Simulation summary

Compound & Symmetry & Case & Method & Remark & Result & measured \\
\hline
ordered Hf$_{0.5}$Zr$_{0.5}$O$_2$(11-1) surface & #14 & - & r2SCAN+rVV10 & - & surface energy 1.49 J/m2 & - \\
orthorhombic perovskite sodium metaantimonate & - & - & r²SCAN & - & volume 11.3 Å³/atom & volume 11.21 Å³/atom (diffraction) \\
platinum gold hydride (Pt$_2$AuH$_2$) & #139 & (114) surface plane & r²SCAN & on (114), nearest to Pt & barrier to splitting adsorbed H2 in r2SCAN 0.01 eV; energy of H2's fragments side by side in r2SCAN -0.50 eV & - \\
double perovskite Sr$_2$YOsO$_6$ & - & - & r²SCAN & - & elongation of the equilibrium shape 1.06; flatness of the equilibrium shape 1.05; share of the equilibrium shape on its main form of face 31 %; mean surface energy of the equilibrium shape 1.358 J/m²; formation energy of a 5 nm particle -2.600 eV per atom; sphericity of the equilibrium shape 0.92 & - \\